DFT results

formula & space group & functional & V/N [Å³/atom] & observed \\
\hline
ferroelectric lithium metatantalate & R3c & PET-OMat-S (machine-learned potential) & 10.8 & volume 10.57 Å³/atom (293 K, diffraction) \\
Al2SeS & R3m & PBEsol+D3 & 22.8 & - \\
Al2SnO5 & Cmcm & DFT-PBEsol & 11.0 & - \\
Al4Eu & I4/mmm & DFT-PBE & 21.1 & - \\
As2CaPd2 & I4/mmm & DFT-r2SCAN & 19.0 & - \\
Zn4Se2STe & Pm & optB88-vdW & 24.7 & - \\
Nb2S5 & Pmmn & r²SCAN+rVV10 & 27.7 & - \\
Ga3Ta2 & P4/m & DFT-PBEsol & 15.9 & - \\
STe3Zn4 & P-43m & MACE-MPA-0 (machine-learned potential) & 27.3 & - \\
Ge7Si & P-43m & GFN1-xTB (tight binding) & 24.0 & - \\
GeSb2SeTe3 & R3m & rev-vdW-DF2 & 29.9 & - \\
Br4N4Nb3Ta & P3m1 & PBE+D3(BJ) & 17.2 & - \\